Simulation summary

BaGe2Te3 [P-3m1] was studied in HSE06, where its average electron effective mass equals 0.27 m_e.
Within PBEsol, Mn4SSe3 [Amm2] (remark: not the ground state) is found to have a density of states within about 0.2 eV of the Fermi energy of 0.555 states/eV per atom, a spin polarization ratio near the Fermi energy of -43.11 % and a maximum spin magnetic moment on a single atom of 4.278 μB.
Within r2SCAN+D3(BJ), C5H3ClN2O2 [P1] (at 2 GPa) is found to have a lattice parameter along the a axis of 3.513 Å, a unit cell dimension b of 5.651 Å, a unit-cell parameter c of 6.833 Å, a ρ_calc of 1.998 g/cc, a mean nearest-neighbor separation of 1.224 Å and a shortest bond length from N to its first coordination sphere of 1.224 Å. In experiments on C5H3ClN2O2 (P1), a = 3.76, b = 5.864, c = 7.019 Å (single crystal, 100 K, single-crystal X-ray diffraction, on the paper's own axes).
HgZrF6 [P-31c] was studied in PBEsol, where its calculated Eg equals 3.8 eV.
Nb4CrOsB4 [P4/m] was studied in r2SCAN, where its bulk modulus B equals 287 GPa.
Rh4Fe [R-3m] was studied in r2SCAN, where its density of states within about 0.2 eV of the Fermi energy equals 1.212 states/eV per atom, its spin polarization ratio near the Fermi energy equals -15.03 % and its maximum spin magnetic moment on a single atom equals 3.164 μB.
Within HSE06, IrNi [Pm-3m] is found to have a V/N of 12 Å³/atom.
La2SeO5 [Aem2] was studied in r2SCAN+rVV10, where its calculated minimum vertical band gap equals 3.835 eV.
Within HSE06, K2CdTiO4 [I-4] (+3.38% [001]/[110] shear strain) (remark: doubtful: it relaxed to a cell whose proportions differ from the given one's by over 8%) is found to have a calculated Eg of 4.5 eV.
Hf5Sb4 [I4/m] was studied in mBEEF (remark: doubtful: it includes the strain energy of another functional's geometry), where its ΔEf equals -0.4 eV/atom.
Ag5Cu3 [Amm2] was studied in BEEF-vdW, where its density of states within about 0.2 eV of the Fermi energy equals 0.266 states/eV per atom.
Within r2SCAN+D3(BJ), C5H6IN3O2 [P2_12_12_1] (at 0.5 GPa) is found to have a calculated Eg of 1.7 eV. In experiments on C5H6IN3O2 (P212121) at ambient pressure, the optical gap is 2.53 eV (UV-Vis transmission cutoff).